Simulation summary

Calculations on Sc4InN5 [R-3m] (+2% biaxial strain in the (0001) plane) with DFT (LDA) yield a volume per atom of 11.5 Å3/atom.
Calculations on In3GaAl2N6 [P3m1] with PET-OMAD-S (machine-learned potential) yield a formation energy of -0.50 eV atom⁻¹.
Calculations on CsBr [F-43m] with PBE+D4+SOC (remark: doubtful: it includes the strain energy of another functional's geometry) yield a formation energy of -1.83 eV atom⁻¹. In experiments on CsBr (Pm-3m), the formation enthalpy is -394.8 kJ/mol (298 K).
With DFT-PBEsol, we obtain for Pb3Zr2TiO9 [Pm] (-1% biaxial strain in the (001) plane) a volume per atom of 13.8 Å3/atom.
Calculations on PdZnP4 [Pc] (-1% uniaxial strain along [001]) with DFT-PBEsol yield a harmonic average of the effective mass of holes over crystal directions of 0.602 m0, an energy difference ΔE with respect to the unstrained lattice of 0.759 meV per atom and a uniaxial stress (tension positive) of -1.375 GPa.
Calculations on CaSnTi2O6 [Amm2] with DFT-r2SCAN yield a calculated smallest direct gap of 2.128 eV.
With DFT-r2SCAN, we obtain for SiO2 [P6222] (+2% (10-10) biaxial strain, out-of-plane dimension fixed) a calculated smallest direct gap of 6.279 eV. In experiments on unstrained SiO2 (P42/mnm), the optical gap is 8.75 eV (single crystal, 290 K, optical absorption threshold).
With GW (G0W0 from PBE), we obtain for LiAsO2 [P4mm] a calculated energy band gap of 2.09 eV.